| Compound | Symmetry | System | measured | Theory | Remark | Refractive index (RI) | Optical anisotropy Δn |
|---|---|---|---|---|---|---|---|
| cubic double perovskite strontium aluminum niobate | - | - | - | revPBE | of the electrons alone, at long wavelengths | 2.14 | 0.000 |
| zinc-blende boron monoarsenide | - | - | refractive index = 3.02 (single crystal, at 778 nm, Brewster angle) | r2SCAN | of the electrons alone, at long wavelengths | 3.05 | 0.000 |
| aluminium nitride | - | on the r2SCAN structure | refractive index = 2.2 (wurtzite, 300 K) | r²SCAN with independent particles and r²SCAN's gap, at 589 nm | - | 2.09 | 0.0456 |
| alpha-GeSe | Pnma | on the r2SCAN+rVV10 structure | refractive index = 4.25 (at 589 nm) | r²SCAN+rVV10 with independent particles and HSE06's gap | at long wavelengths | 3.52 | 0.0919 |